crystal & space group & case & theory & remark & result & experimental value \\
\hline
Ga$_{3}$PAs$_{2}$ & Imm2, orthorhombic & - & LDA & - & mean atomic volume 21.3 Å3/atom & - \\
intermetallic MoFe$_{2}$Al & Fm$\bar{3}$m, cubic & - & GGA-PBEsol & - & incompressibility 245 GPa & - \\
wurtz-stannite Li$_{2}$CdSnS$_{4}$ & - & under biaxial strain of +1.5% in the (010) plane & GGA-PBE & - & hole effective mass (harmonic mean over directions) 0.698 mₑ; strain energy 2.052 meV per atom; half-trace of the in-plane stress tensor (compression negative) 1.016 GPa & - \\
ZrB12 & Fm-3m & - & GGA-PBE & - & D(E) averaged from about 0.4 eV below to about 0.4 eV above E$_{F}$ 0.100 states/eV per atom & - \\
AlIn$_{2}$P$_{2}$As & I$\bar{4}$m2, tetragonal & - & PET-OMAD-S (machine-learned potential) & - & C$_{44}$ 39.92 GPa & - \\
Ga5AlN6 & P31m & - & HSE06@PBE & - & calculated direct band gap 3.335 eV & - \\
intermetallic RhCuAl$_{4}$ & I422, tetragonal & uniaxial strain ε = +3.6% along [001] & GGA-PBEsol & - & uniaxial stress (tension positive) 4.750 GPa & - \\
LiMg2Ge & Fm-3m & on the lattice of LiAg2Ge & PW91 & - & D(E) averaged from about 0.2 eV below to about 0.2 eV above E$_{F}$ 0.443 states/eV per atom; average electron speed at the Fermi level 8.016 10⁵ m/s & - \\
body-centered cubic Au & - & - & revPBE & - & mean atomic volume 18.2 Å3/atom & Au (Fm-3m): volume = 16.96 Å³/atom (diffraction) \\
TaW & R-3m & - & GGA-PBEsol & - & density ρ 17.75 g cm⁻³; ⟨d$_{NN}$⟩ 2.817 Å; length of lattice vector a 2.817 Å; length of lattice vector c 14.90 Å; minimum W–neighbor distance d$_{min}$ 2.817 Å & - \\
SnO & Pmn21 & +1% biaxial strain in the (010) plane & LAK & - & calculated VBM–CBM gap 1.72 eV & unstrained SnO (P4/nmm): band gap = 0.7 eV \\
cementite (Fe3C) & Pnma & -2% uniaxial strain along [001] & SevenNet-0 (machine-learned potential) & - & strain energy 2.077 meV per atom; uniaxial stress (tension positive) -3.497 GPa & - \\
tin lead telluride SnPb$_{3}$Te$_{4}$ & Pm$\bar{3}$m, cubic & - & MACE-MPA-0 (machine-learned potential) & - & lowest optical phonon frequency at Γ (imaginary shown as negative) -44.81 cm⁻¹ & - \\
ordered WS$_{0.5}$Se$_{1.5}$ & P3m1, trigonal & - & GFN1-xTB (tight binding) & - & calculated VBM–CBM gap 1.40 eV & - \\
lead zinc sulfide PbZnS$_{2}$ & R$\bar{3}$m, rhombohedral & - & HSEsol & - & calculated VBM–CBM gap 0.68 eV & - \\
SrHfCO & P3m1, trigonal & - & MACE-MPA-0 (machine-learned potential) & without LO-TO splitting & highest Γ-point phonon frequency 458 cm⁻¹ & - \\